{"formula": "Fe (iron)", "sg": "I4/mmm, no. 139", "case": "(001) biaxial strain, ε = +1.6%", "xc": "DFT (PBE)", "mean atomic volume [A^3/atom]": 11.0, "observed": "unstrained Fe (Im-3m): volume 11.77 Å³/atom (300 K, diffraction)"}
{"formula": "MnI3O9", "sg": "P2_1, no. 4", "xc": "PBE+U", "total magnetic moment per atom [μB per atom]": 0.31}